Calculated properties

DFT-PBEsol predicts that the (221) face of Rh₃HfB (Pm-3m, no. 221) has a workfunction of 4.56 eV. DFT-HSE06 gives TmSm₃O₆ (Ia-3, no. 206) a crystal density of 7.57 g cm⁻³ and an energy relative to the most stable decomposition products of 10 meV per atom. DFT-r2SCAN gives Cu₂MgLa (P6₃/mmc, no. 194) a crystal density of 5.78 g cm⁻³, an energy relative to the most stable decomposition products of 29 meV per atom, an energy of cohesion of 3.51 eV per atom and an electronic DOS g(EF) of 0.74 per eV per atom. DFT-HSE06 gives MgNa₂Br₄ (Cmmm, no. 65) a calculated band gap Eg of 5.48 eV. PBEsol+DMFT at 600 K, paramagnetic gives VAl₂O₅ (Cmcm, no. 63) (double counting: following, kelvin: 600) an Eg (DMFT, paramagnetic) of 0.5 eV, a max. long-lived local moment mz (DMFT, PM phase) of 0.99 μ_B and a maximum instantaneous local moment along a single axis (DMFT) of 1.54 μ_B. RPBE gives Sn₅Nb₆ (Immm, no. 71) (remark: −2.73 eV on another face) a H adsorption energy minus OOH adsorption energy (RPBE) of -3.96 eV. the study of doping limits (r²SCAN, against HSE06's band edges) predicts that CdZnSe2 (P-4m2) has a CBM energy minus n-type Fermi-level pinning energy of -0.59 eV and a p-type pinning energy relative to the VBM of -0.26 eV. DFT-r2SCAN predicts that Ba2SrPd (Pnma) (remark: the magnetic order is undecided) has a magnetization M of 0.04 μB per atom. DFT-r2SCAN predicts that Cu2ZnSnS4 (I-4) has a magnetization M of 0.00 μB per atom. DFT-r2SCAN gives Ag₃Pd₆Sb (P2₁/m, no. 11) a magnetization M of 0.00 μB per atom. DFT-r2SCAN gives the (10-10) face of Mo₄N₃ (P6₃/mmc, no. 194) a surface energy σ of 2.44 J m⁻². DFT-r2SCAN gives the (001) face of TlLa₂N (Cmcm, no. 63) a workfunction of 2.59 eV. DFT-r2SCAN gives the (21-34) face of ScHo₃O₆ (R-3, no. 148) (remark: 4f levels left out) a semilocal EA of 0.56 eV and an ionization potential (semilocal DFT) of 5.63 eV. r²SCAN+rVV10 predicts that NiTaRb₂Se₄ (C2/c, no. 15) has a bulk modulus B0 of 22 GPa. DFT-r2SCAN gives the (001) surface of Ca3CdTi8F40 (Cm) (remark: perhaps lowered by a distortion) a surface energy σ of 0.27 J m⁻². r²SCAN+U predicts that TiNb3O6 (R-3) has a crystal density of 5.36 g cm⁻³ and an energy relative to the most stable decomposition products of -42 meV per atom. DFT-r2SCAN gives Y₃C₄ (P4/mnc, no. 128) a shear modulus of elasticity of 75 GPa and an E of 187 GPa. LDA against the same mixture relaxed again predicts that HfTa3Si2 (Fmm2) (compare: mixture) has an E(compound) − E(competing-phase mixture) in DFT-LDA of 28 meV per atom. r²SCAN+rVV10 gives NaErP2S6 (P-31c) (remark: 4f levels left out) a calculated band gap Eg of 2.95 eV. DFT-r2SCAN predicts that the (110) face of AlSmCaO₄ (I4mm, no. 107) (remark: 4f levels left out) has an E_vac − E_VBM of 6.19 eV. the study of a defect (r²SCAN+rVV10, along one configuration coordinate) predicts that a P dopant on a S site (P_S) in InHg₂AgS₄ (Cm, no. 8) has an acceptor emission bandwidth at RT of 0.21 eV. G₀W₀@r²SCAN, before the exciton predicts that HgZn3Te4 (Pmn21) has a calculated G0W0 band gap without excitonic effects of 1.81 eV. r²SCAN+rVV10 gives the (10-10) face of AlScCO (P6₃mc, no. 186) (remark: may be polar) a surface energy σ of 3.15 J m⁻². DFT-PBEsol gives Ga₂Mn (P4/mmm, no. 123) (remark: the magnetic order is undecided) a largest atom-resolved magnetic moment of 1.40 μ_B, a μ_0M_s of 0.31 T, a modulus of the electron spin polarization P(EF) of 6 % and a min(E_non-FM) − EFM of 3 meV per magnetic atom. DFT-r2SCAN gives the (116) face of Co₄Mn₃Ge (I4/mmm, no. 139) a surface energy σ of 2.23 J m⁻². DFT-r2SCAN gives the (0001) face of Pb₃ZnZr₅ (P6₃/mcm, no. 193) (remark: on (0001), with the saddle 0.84 eV below the gas) a dissociative adsorption barrier of gas-phase H₂O (r2SCAN) of 0.00 eV. r²SCAN+U gives In2V2O7 (P-1) an enthalpy of formation of -2.20 eV per atom. DFT-r2SCAN gives the (001) face of chalcopyrite ZnGeP₂ (I-42d, no. 122) a surface energy σ of 1.00 J m⁻². DFT-r2SCAN gives the (010) surface of Sr3CaHf4O12 (Pm) a surface energy σ of 1.34 J m⁻². DFT-PBEsol gives the (10-12) face of Sc₂AsSe (P6₃/mmc, no. 194) a surface energy σ of 1.15 J m⁻². DFT-r2SCAN gives wurtzite MgTe (P63mc) a volume per atom of 33.8 Å3/atom. Experiment gives it a volume of 32.42 Å³/atom (diffraction). DFT-r2SCAN gives BaCaSn2 (Amm2) a bulk modulus B0 of 33 GPa.